First-principles data

Sn in −4% strained Si(001) in the presence of F (Δμ = −0.1 eV) by VASP (PBE) -> surface-clearing potential -0.552 eV, surface stress (mean) 0.610 N/m, distance to the nearest phase boundary 0.45 eV, energy change on segregation -0.331 eV
beta-WB (Cmcm) by DFT (r2SCAN) -> ρ 15.62 g/cm3, energy above the convex hull of competing phases 15 meV per atom, cohesive energy (E_coh) 7.44 eV/atom, electronic DOS g(EF) 0.38 per eV per atom; vs measured: density = 16 g/cm³ (β); WB (tetragonal, I41/amd): cohesive energy = 7.73 eV per atom (atomization energy from thermochemical data at 298 K)
monoclinic Li2MgGeO4 (P2_1/c) by a hybrid's calculation of manganese's light (HSE06 ΔSCF on r2SCAN+U's structure, scaled to measurement) -> luminescence energy of divalent manganese 2.27 eV
WS2 doped to 10^20.2 cm⁻³ with tantalum and grown at 1100 °C with the anion chemical potential a fraction 0 of the way from the anion-poor to the anion-rich limit by VASP (PBEsol with hybrid band edges) (remark: in holes, at the solubility limit) -> common logarithm of the doping limit per cubic centimetre 20.57
trigonal AlAsO4 (P3_121), neutral O monovacancy (V(O)) by DFT (r2SCAN) -> total magnetic moment change ΔM upon vacancy formation 0.00 μ_B
tetragonal V7Pt (I4/mmm), (0 0 1) slab by DFT (PBE) -> specific surface energy 2.7 J m-2
1e15 cm⁻³ doped GaP of thickness 1 µm by VASP (mBJ) (remark: an upper limit) -> base-10 logarithm of the tunnel current density at breakdown -20 A/cm²
hexagonal BaNiP (P6_3/mmc), (10-12) slab, spin polarisation off by DFT (PBE) -> specific surface energy 0.6 J m-2
tetragonal BaCu2S2 (P4_2/m) by DFT (r2SCAN) -> formation enthalpy -1.1 eV/atom
tetragonal YPd4Al8 (I4/mmm), H in an interstitial position (H(i)) by DFT (r2SCAN) -> interstitial hydrogen binding energy -0.27 eV, volume occupied by a single inserted H atom 1.8 Å³, Δμ_tot of the cell upon incorporation of a single H atom 0.00 μ_B
orthorhombic InS by hybrid DFT (HSE06) -> theoretical direct band gap 2.42 eV; vs measured: smallest direct gap = 2.58 eV (orthorhombic, single crystal, 10 K, optical absorption)
triclinic Cs2Li2GeO4 (P-1) by PET-MAD corrected by r2SCAN, by classical dynamics (remark: an upper limit) -> log10 Li self-diffusivity (or upper limit) in MD simulations with a DFT-corrected force field at T = 600 K and 2% Li-site vacancy concentration -7.47 cm²/s, logarithm of the lithium ion conductivity (or its upper limit) at 600 K with 2% vacancies on the lithium sublattice -2.89 log₁₀ of S/cm
Ru2Os10B15 (Cmcm), interstitial H by DFT (r2SCAN) -> interstitial hydrogen binding energy -1.48 eV, volume occupied by a single inserted H atom 3.3 Å³, Δμ_tot of the cell upon incorporation of a single H atom 0.00 μ_B
orthorhombic NbNF (Fddd) by the learned potential PET-MAD, at its own relaxed structure and not DFT's -> equilibrium volume predicted by a machine-learned interatomic potential 11.46 Å³ per atom, E_f (MLIP energies, MLIP-relaxed geometries) -1.935 eV/atom, machine-learned force field energy above the hull of competing phases at MLFF-optimised geometries 146 meV per atom
rhombohedral Ba2Rh3Cu (R-3m) by DFT (r2SCAN) -> formation enthalpy -0.2 eV/atom
hexagonal YMgGa (P-62m) by DFT (PBE) -> volume 23 Å³ per atom; vs measured: volume = 22.47 Å³/atom (293 K, diffraction)
orthorhombic TlCaI3 (Pnma) by hybrid DFT (HSE06) -> theoretical band gap 3.6 eV
RbSbF6 (R-3) by r2SCAN+rVV10 -> electron effective mass for density of states calculations 0.82 m_e, electron effective mass in the lightest direction 0.83 m_e, largest principal value of the conduction-band effective mass tensor 0.86 m_e, CB to CB+1 separation ΔE at the CBM k-point 5.00 eV, DOS effective mass md* for holes 37.40 m_e, minimum eigenvalue of the hole effective-mass tensor 16.60 m_e
NV⁻ center in diamond under (−0.4, −0.4, 0)% strain by ΔSCF r2SCAN -> ZPL energy 1.904 eV
L12 Pt3Sn, (1 1 1) slab by DFT (r2SCAN) -> E_vac − EF 5.2 eV
orthorhombic Rb2Pt3Tl5 (Fmmm) by DFT (r2SCAN) -> ρ 10.08 g/cm3, energy above the convex hull of competing phases 7 meV per atom, cohesive energy (E_coh) 3.12 eV/atom, electronic DOS g(EF) 0.30 per eV per atom
hexagonal BaAlSi (P-6m2), (10-12) slab by DFT (PBE) -> specific surface energy 0.8 J m-2
tetragonal LuOs2Si2 (I4/mmm), (0 0 1) slab by r2SCAN+rVV10 -> specific surface energy 2.0 J m-2
Ge: germanium with 2 C and 1 N added, and 4 Ge removed, in charge state −1, structure c3e8f7 by our DFT code (PBEsol) -> total energy change from the initial state 0.19 eV
hexagonal Sc4O4SeS (P-6m2) by r2SCAN+rVV10 -> total magnetic moment per atom 0.0 μ_B/atom
Mn2FeTaO6 (R3), neutral O vacancy, O-rich by r2SCAN+U -> E_form 4.4 eV
SiO2: α-quartz with 2 F and 2 H added, and 1 O removed, in charge state +2, structure 8dd444 by our DFT code (PBEsol) -> total energy change from the initial state -0.29 eV
ScAl3O6 (R3) by DFT (r2SCAN) -> theoretical band gap 5.7 eV
trigonal LiSbTeO6 (P312) by optB86b-vdW -> volume 12 Å³ per atom
Zn-doped (10^19.5 cm⁻³) CuI alloyed with 15% CuBr and grown at 350 °C with an anion share of 0.6 by VASP (PBEsol with hybrid band edges) -> acceptor energy level 0.163 eV
trigonal CoCuGa3 (P3m1) by DFT (r2SCAN) -> ρ 7.89 g/cm3, cohesive energy (E_coh) 3.62 eV/atom, electronic DOS g(EF) 0.248 per eV per atom
cubic Pt2ZrIn (Fm-3m) by DFT (r2SCAN) -> ρ 13.69 g/cm3, energy above the convex hull of competing phases 57 meV per atom, cohesive energy (E_coh) 5.77 eV/atom, electronic DOS g(EF) 0.52 per eV per atom